Computed values

DFT (r2SCAN) gives IrCoNiSi6 (I4mm) (under an applied pressure of 6 GPa) a mean density of states in a window of roughly ±0.2 eV centred on E_F of 0.259 states/eV per atom.
DFT (PBEsol) predicts that lead iron tantalate (Pmm2) (biaxial ε_∥ = -2%, (010) plane) (remark: not the ground state) has a mean density of states in a window of roughly ±0.2 eV centred on E_F of 0.268 states/eV per atom, a spin polarization ratio near the Fermi energy of -55.30 % and a maximum site-projected spin moment of 3.351 Bohr magnetons. In experiments on unstrained Pb2FeTaO6 (alloy, R3m), the ordered moment is 3.08 μB (for Fe, 10 K, neutron powder diffraction).
WC gives Li2HfVO4 (P4/mmm) a mean density of states in a window of roughly ±0.2 eV centred on E_F of 0.257 states/eV per atom, a spin polarization ratio near the Fermi energy of 46.43 % and a maximum site-projected spin moment of 1.598 Bohr magnetons.
r2SCAN+rVV10 gives famatinite Cu3SbS4 (I-42m) (+1.5% biaxial strain in the (001) plane) (remark: doubtful) a mean density of states in a window of roughly ±0.2 eV centred on E_F of 0.152 states/eV per atom.
DFT (PBE) gives Ni2In3 (P-3m1) (under an applied pressure of 4 GPa) a mean density of states in a window of roughly ±0.2 eV centred on E_F of 0.319 states/eV per atom.
DFT (PBE) gives a sheet of PbTl2GeTe2 (-1.2% uniaxial strain along a shortest lattice vector) (remark: doubtful) a mean density of states in a window of roughly ±0.2 eV centred on E_F of 0.040 states/eV per atom.
DFT (r2SCAN) gives W3Ge2Si4 (Cm) (remark: doubtful) a mean density of states in a window of roughly ±0.2 eV centred on E_F of 0.087 states/eV per atom.
DFT (PBEsol) predicts that Au3Ag2Sn (C2/m) (biaxial ε_∥ = -1%, (001) plane) has a mean density of states in a window of roughly ±0.2 eV centred on E_F of 0.223 states/eV per atom, a strain energy of 2.751 meV per atom and a ⟨σ_∥⟩ (tension positive) of -2.533 GPa.
r2SCAN+rVV10 predicts that platinum dibismuthide (I4/mmm) has a mean density of states in a window of roughly ±0.2 eV centred on E_F of 0.441 states/eV per atom.
rev-vdW-DF2 predicts that MgGa3 (Pm-3m) has a mean density of states in a window of roughly ±0.2 eV centred on E_F of 0.357 states/eV per atom, a mean Fermi velocity ⟨v_F⟩ of 12.11 10⁵ m/s, a shear modulus (VRH average) of 11.61 GPa, a Hill Young's modulus E_H of 32.28 GPa, a C11 of 64.21 GPa and a C12 of 41.39 GPa.
vdW-DF-C09 gives CuGaSeTe (P4/mmm) a mean density of states in a window of roughly ±0.2 eV centred on E_F of 0.441 states/eV per atom and a mean Fermi velocity ⟨v_F⟩ of 7.084 10⁵ m/s.
DFT (PBEsol) gives VPtNi (C2/c) (biaxial ε_∥ = +1.2%, (001) plane) a mean density of states in a window of roughly ±0.2 eV centred on E_F of 0.782 states/eV per atom, a strain energy of 5.545 meV per atom and a ⟨σ_∥⟩ (tension positive) of 5.836 GPa.
PBE+D3(BJ)-ATM+SOC gives Ta (Im-3m) a mean density of states in a window of roughly ±0.2 eV centred on E_F of 1.361 states/eV per atom, a mean Fermi velocity ⟨v_F⟩ of 5.835 10⁵ m/s, a shear modulus (VRH average) of 74.38 GPa, a Hill Young's modulus E_H of 199.1 GPa, a C11 of 284.7 GPa and a C12 of 165.9 GPa. Measurements on it find a shear modulus of 68.9 GPa (fiber), a Young's modulus of 186 GPa (wire), a C11 of 266 GPa (single crystal, 298 K, ultrasonic pulse superposition) and a C12 of 157.4 GPa (single crystal, 298 K).
DFT (PBEsol) gives HfTa2W2C5 (Imm2) a mean density of states in a window of roughly ±0.2 eV centred on E_F of 0.394 states/eV per atom.
vdW-DF-C09 predicts that ScB3N4 (Imm2) has a mean density of states in a window of roughly ±0.2 eV centred on E_F of 0.173 states/eV per atom.
SCAN gives L12 LaPd3 (Pm-3m) (remark: doubtful) a mean density of states in a window of roughly ±0.2 eV centred on E_F of 0.226 states/eV per atom.
DFT (r2SCAN) gives La2FeAlO6 (P4/mmm) a mean density of states in a window of roughly ±0.2 eV centred on E_F of 0.102 states/eV per atom, a spin polarization ratio near the Fermi energy of -52.28 % and a maximum site-projected spin moment of 3.978 Bohr magnetons.
DFT (r2SCAN) predicts that ScGe2GaTe5 (P3m1) (biaxial ε_∥ = -1%, (0001) plane) has a mean density of states in a window of roughly ±0.2 eV centred on E_F of 0.365 states/eV per atom.
LDA (VWN) gives TaWSe2Te2 (P-6m2) a mean density of states in a window of roughly ±0.2 eV centred on E_F of 0.830 states/eV per atom.
DFT (r2SCAN) predicts that SrCaTa2O6 (I-42m) (+3% biaxial strain in the (110) plane) has a mean density of states in a window of roughly ±0.2 eV centred on E_F of 0.275 states/eV per atom, a strain energy of 30.45 meV per atom and a ⟨σ_∥⟩ (tension positive) of 11.94 GPa.
DFT (r2SCAN) gives rutile vanadium dioxide a mean density of states in a window of roughly ±0.2 eV centred on E_F of 0.435 states/eV per atom, a spin polarization ratio near the Fermi energy of 100 % and a maximum site-projected spin moment of 1.106 Bohr magnetons.
DFT (r2SCAN) predicts that L12 TiCo3 (Pm-3m) (remark: doubtful) has a mean density of states in a window of roughly ±0.2 eV centred on E_F of 0.784 states/eV per atom, a mean Fermi velocity ⟨v_F⟩ of 2.956 10⁵ m/s, a spin polarization ratio near the Fermi energy of -91.04 % and a maximum site-projected spin moment of 1.339 Bohr magnetons.
WC gives TiHf2TaSi4 (Pmmm) a mean density of states in a window of roughly ±0.2 eV centred on E_F of 0.525 states/eV per atom.
DFT (LDA) predicts that Y2Hf3C4P (R3m) has a mean density of states in a window of roughly ±0.2 eV centred on E_F of 0.279 states/eV per atom.